Simulation summary

[GGA-PBEsol] KAgTl2O2 [Cm]: average electron effective mass = 0.37 mₑ
[WC] CsKPtH₂ [No. 160]: calculated bandgap energy = 2.61 eV
[HISS+SOC] SrAg5 [F-43m]: calculated bandgap energy = 0.00 eV
[r²SCAN] TaSnSe₂ [No. 187]: cell volume per atom = 23.6 A^3/atom
[TPSS] ordered CaSn₀.₅Ge₀.₅Se₂ [No. 10] (remark: doubtful: it includes the strain energy of another functional's geometry): E_form = -1.21 eV atom⁻¹
[GGA-PBEsol] BaSr₂HfSn₂O₉ [No. 156] (remark: doubtful): hole conductivity effective mass (directional harmonic mean) = 1.127 mₑ
[GGA-PBEsol] NiAs-type SnCu, +4.5% shear deformation between [0001] and [112̄0]: lowest q = 0 optical phonon frequency ν_opt (minus sign if imaginary) = 102.6 cm⁻¹
[PET-MAD-S 1.6+D3(BJ) (machine-learned potential)] Al2O3 [R3m]: cell volume per atom = 9.0 A^3/atom [experiment: Al2O3 (R-3c): volume 8.47 Å³/atom (diffraction)]
[HSE06+D3(BJ)] ordered AlSe₀.₇₅S₀.₂₅ [No. 8]: E_form = -0.84 eV atom⁻¹
[PBEsol0] In2GaAlSb3As [P1]: cell volume per atom = 29.2 A^3/atom
[rVV10] NbTe2Br2 [P-1], +1.5% biaxial strain in the (001) plane: calculated bandgap energy = 0.29 eV
[r2SCAN+D3(BJ)] PdSnS4 [C2/m]: cell volume per atom = 20.5 A^3/atom
[WC] Cd₃Ga₂ [No. 164], cell parameters taken from Ag₃Ga₂ (remark: doubtful): electronic DOS in a window of about ±0.2 eV centered on the Fermi energy = 0.317 states/eV per atom
[HSE] Ba₂AgP [No. 160]: calculated bandgap energy = 1.24 eV
[PET-MAD-S 1.6 (machine-learned potential)] K2HfBr6 [C2/m]: E_form = -1.96 eV atom⁻¹
[HSE] SrGaN [P4/nmm], -2% uniaxial strain along [100]: electronic DOS in a window of about ±0.2 eV centered on the Fermi energy = 0.149 states/eV per atom, strain energy per atom = 2.568 meV/atom, σ (uniaxial, tension positive) = -2.228 GPa
[r²SCAN] Lu₂PtPd [No. 225] (remark: doubtful): Fermi-surface average of vF = 7.871 10⁵ m/s
[PET-OMat-S (machine-learned potential)] Ge₂Si [No. 156], ε_biax = -2.25% in the (0001) plane: cell volume per atom = 21.7 A^3/atom
[GGA-PBEsol] ordered Mg₀.₂Zn₀.₈S₀.₆Se₀.₄ [No. 160]: low-frequency dielectric constant = 9.0
[r2SCAN+rVV10] CoAsO₄ [No. 12], ε_biax = -2.4% in the (100) plane: calculated bandgap energy = 2.12 eV
[LDA+SOC] Mo3Co [Pm-3n]: calculated bandgap energy = 0.00 eV
[GGA-PBEsol] SnGe₂ [No. 12]: electronic DOS in a window of about ±0.4 eV centered on the Fermi energy = 0.114 states/eV per atom
[GGA-PBEsol] ordered Ge₀.₅Si₂.₅C [No. 25]: lowest q = 0 optical phonon frequency ν_opt (minus sign if imaginary) = 83.26 cm⁻¹
[SCAN] chalcopyrite AgAlTe₂: calculated bandgap energy = 1.49 eV [experiment: band gap 2.27 eV (chalcopyrite, direct)]
[HSE] CuBiZrS₄ [No. 74]: cell volume per atom = 22.6 A^3/atom
[PET-OMAD-S (machine-learned potential)] ordered Sn₀.₂₅Si₀.₇₅ [No. 164], +3% axial strain in the [0001] direction: cell volume per atom = 23.7 A^3/atom
[r²SCAN] Sn5SSe2Te2 [R3m], on the lattice of Pb5SSe2Te2 (remark: without LO-TO splitting): highest Γ-point phonon frequency = 187 cm⁻¹
[PET-OMat-S (machine-learned potential)] ordered HfGeSe₀.₅S₀.₅ [No. 99]: ω_max(Γ) of the simulation cell = 263.1 cm⁻¹, formation energy referenced to the P4/nmm phases of HfGeSe and HfGeS = 11.91 meV/atom
[HSE12] eta-Ti₃N₂, under 15 GPa: calculated bandgap energy = 0.00 eV
[LAK] TiOsIn₂ [No. 216]: E_form = 0.08 eV atom⁻¹
[r²SCAN] TaCr₂N [No. 65]: electronic DOS in a window of about ±0.2 eV centered on the Fermi energy = 0.670 states/eV per atom, Fermi-surface average of vF = 3.306 10⁵ m/s
[r²SCAN] Pb₄ZnS₃Se₂ [No. 107]: average electron effective mass = 0.24 mₑ